First-principles data

revPBE+D3(BJ) predicts that GaAl2P3 in Imm2, orthorhombic has a calculated widest DOS gap near the Fermi level EF of 1.667 eV and a calculated E_LUMO − E_HOMO of 1.667 eV.
DFT (PBEsol) gives K2BiSbTe4(010) surface in C2/m, monoclinic (4.5 Å thick) an electron affinity χ of 2.77 eV.
Measurements on the (10-10) surface of GaN (P63mc) find an electron affinity of 4.06 eV ((10-10) face, scanning tunnelling spectroscopy in vacuum). HSE06@PBE gives the (10-10) surface of wurtzite GaN in P63mc (8.3 Å film) an electron affinity χ of 3.71 eV.
DFT (PBEsol) gives the (010) surface of SnSiGe2 in Fmm2 (14.8 Å film, hydrogen-capped) a slab thickness between the outermost non-H nuclei of 13.45 Å and a d_min (non-H atoms only) of 2.414 Å.
MACE-MPA-0 (machine-learned potential) predicts that HfTiO4(100) surface in C2/m, monoclinic (10.2 Å thick) has a specific surface energy of 0.89 J/m^2.
DFT (PBE) predicts that a thin film exposing the (100) face of SnSb (approx. thickness 15 Å, Ge instead of the outermost Sn) (remark: doubtful) has a density of electronic states g(E) within roughly 0.2 eV on either side of the Fermi level of 0.411 states/eV per atom.
DFT (PBEsol) gives a neutral Bi vacancy (next to 3 Ga and 1 In) in InGa2Bi3 in P3m1 (24-atom cell) a density of electronic states g(E) within roughly 0.4 eV on either side of the Fermi level of 0.353 states/eV per atom.
PBE+D3(BJ) predicts that a sheet of Sn3S2Se3Te in Cm (1 layer) has a mean nearest-neighbor separation of 2.676 Å, a vertical height h between the lowest and highest atoms of 3.535 Å, an a of 3.800 Å and a unit-cell edge length b of 19.82 Å.
DFT (PBEsol) gives the (010) surface of CoPtSi2 in Pmc21 (11.8 Å film) a mean nearest-neighbor separation of 2.280 Å, a film thickness measured between the outermost atomic centers of 10.51 Å and a minimum distance between any two atoms of 2.247 Å.
DFT (PBEsol) gives a potassium atom occupying a barium lattice site in Ba2CaWO6 in I4/m, tetragonal (1 in every 6 substituted) a total spin moment per cell of 0.976 μ_B and a maximum local spin moment of 0.085 μ_B.
DFT (PBEsol) predicts that alpha-CsCl(110) surface in Pm-3m, cubic (8.6 Å thick) has a mean nearest-neighbor separation of 3.483 Å, a film thickness measured between the outermost atomic centers of 5.659 Å and a minimum distance between any two atoms of 3.482 Å.
DFT (PBE) gives TiMoN2(10-10) surface in P-3m1, trigonal (12.3 Å thick) (remark: doubtful: it includes the strain energy of another functional's geometry) a specific surface energy of 1.45 J/m^2.
DFT (PBE) predicts that InAlO3 in R3c, rhombohedral has a formation energy of -2.20 eV per atom.
PBE+D3(BJ) gives a 2D sheet of LuOBiS2 in P4/nmm, tetragonal (2L) a calculated direct band gap of 0.588 eV.
PBE+D3(BJ) gives MgCd2ZnTe4 in I-4, tetragonal a compression modulus of 39 GPa.
DFT (PBEsol) gives a magnesium atom occupying an indium lattice site in In2Ge2O7 in Fd-3m, cubic (1 in every 8 substituted) (remark: doubtful) a total spin moment per cell of 0.000 μ_B and a maximum local spin moment of 0.000 μ_B.
DFT (PBE) gives a lead atom occupying an indium lattice site (site 1 of 4) in In5Al3P7As in Cm, monoclinic (20% Pb doping) (remark: doubtful) a total spin moment per cell of 0.225 μ_B and a maximum local spin moment of 0.043 μ_B.
DFT (PBEsol) gives the (010) surface of CaPbF4 in P21/m (3.8 Å film) a specific surface energy of 0.25 J/m^2.
DFT (PBEsol) gives the (100) surface of PtNi2Al3 in Cmmm (6.2 Å film) a workfunction of 4.83 eV.
GFN1-xTB (tight binding) predicts that Al substituting for Si in Si4Ge3C in P-43m (6.25% Al) has a density of electronic states g(E) within roughly 0.4 eV on either side of the Fermi level of 0.266 states/eV per atom.
HSE06@PBE predicts that NaLiTa2O6 in R3, rhombohedral has a calculated widest DOS gap near the Fermi level EF of 6.446 eV and a calculated E_LUMO − E_HOMO of 6.446 eV.
DFT-LDA predicts that an antimony atom occupying a germanium lattice site in Sn2GeSi in R3m, rhombohedral (25% Sb doping) has a density of electronic states g(E) within roughly 0.4 eV on either side of the Fermi level of 0.252 states/eV per atom.
PET-MAD-S 1.6 (machine-learned potential) gives Sc2Al3InN6 in C2/m, monoclinic a compression modulus of 219 GPa.
DFT-LDA predicts that W4Se5Te3 in P3m1, trigonal has a calculated widest DOS gap near the Fermi level EF of 0.390 eV and a calculated E_LUMO − E_HOMO of 0.390 eV.